Computed values

According to DFT (PBE), the (11-20) trigonal AlAsGaSb surface (space group P3m1) (8.4 Å film) has a ⟨d_NN⟩ of 2.532 Å, a geometric slab thickness excluding atomic radii of 7.245 Å and a minimum interatomic distance of 2.425 Å.

At the RPBE level, the (100) orthorhombic GaIn2P3 surface (space group Imm2) (8.1 Å film) shows an E_vac − E_VBM of 5.21 eV.

According to DFT (PBEsol), Co3PtSi4 (space group R3) has an a of 6.349 Å and a length of lattice vector c of 7.881 Å.

According to HSE06@PBE, the (101) surface of TlGaTe2 (space group I4/mcm) (10.5 Å film) has a calculated VBM–CBM gap of 0.94 eV. As measured, bulk TlGaTe2 (I4/mcm) has a band gap of 0.84 eV (thermal gap from electrical transport).

At the MS2 level, tetragonal GeNiPd (space group P4/nmm) shows a D(E) averaged from about 0.4 eV below to about 0.4 eV above E_F of 0.202 states/eV per atom.

According to SCAN, the (001) rock-salt PbSe surface (18.5 Å film) has a specific surface energy of 0.23 J m⁻².

At the DFT (PBEsol) level, neutral V_S (site 3 of 5) in trigonal Cd3S5SeZn3 (space group P3m1) (36-atom cell) shows a mean outward relaxation of the nearest neighbours around the defect of 0.005 Å and a largest displacement magnitude among host-lattice atoms of 0.770 Å.

According to DFT (PBE), the (100) tetragonal GeSc2Te4 surface (space group I-4m2) (8.9 Å film) has an E_vac − E_VBM of 4.76 eV.